When a (11-20)-oriented LaPdSi surface (space group P63/mmc) (d_slab = 6.3 Å) is calculated with HSE12s, the density of electronic states g(E) within roughly 0.2 eV on either side of the Fermi level is 0.745 states/eV per atom. When RbCaVCl6 (space group P312) is calculated with HSE06 (remark: doubtful), the calculated largest energy gap near the Fermi level is 2.844 eV. We ran LDA on a neutral In vacancy (V_{In}) (site 2 of 4) in In3Se2S2 (space group R3m) (28-atom simulation cell, with respect to the elemental phases) (remark: doubtful: it includes the strain energy of another functional's geometry) and found that its energy of formation is 1.17 eV. When the (100) surface of Ir8Cu (space group I4/mmm) (12.1 Å film) is calculated with BEEF-vdW, the density of electronic states g(E) within roughly 0.2 eV on either side of the Fermi level is 1.404 states/eV per atom. We ran rVV10 on NbRuCo4 (space group F-43m) and found that its density of electronic states g(E) within roughly 0.4 eV on either side of the Fermi level is 1.377 states/eV per atom, its spin polarization ratio near the Fermi energy is -36.50 % and its maximum spin magnetic moment on a single atom is 1.310 Bohr magnetons. When a neutral Ge vacancy (V_{Ge}) in Hf5Ge3N (space group P63/mcm) (36-atom simulation cell, with respect to the elemental phases) is calculated with r2SCAN, the energy of formation is 3.59 eV. We ran optB86b-vdW on Pb2SSe (space group I41/amd) and found that its calculated bandgap is 0.37 eV. When PbS0.5Se0.5 (alloy, Fm-3m) is measured, the band gap is 0.33 eV (300 K). We ran r²SCAN+D3(BJ)-ATM on Pt incorporated on the Pd sublattice (Pt_{Pd}) in HfPd2Te6 (space group P-3m1) (1-in-8 replacement) and found that its density of electronic states g(E) within roughly 0.4 eV on either side of the Fermi level is 0.447 states/eV per atom. We ran MS-PBEl on a neutral Ba vacancy (site 2 of 2) in Ba3ScBi2O9 (space group P-3m1) (30-atom cell) and found that its density of electronic states g(E) within roughly 0.4 eV on either side of the Fermi level is 0.154 states/eV per atom. We ran HSE06 on a (010)-oriented Zr2CoS4 surface (space group Cm) (d_slab = 5.4 Å) (remark: doubtful: it includes the strain energy of another functional's geometry) and found that its surface energy per unit area is 0.81 J/m². When the (110) surface of ZrTa2NbN4 (space group P4mm) (11.0 Å film) is calculated with PBEsol, the vacuum work function is 2.87 eV. We ran PBEsol on AgAuPdSn (space group F-43m) (remark: without LO-TO splitting) and found that its highest phonon wavenumber at q = 0 (without LO–TO splitting) is 144 cm-1.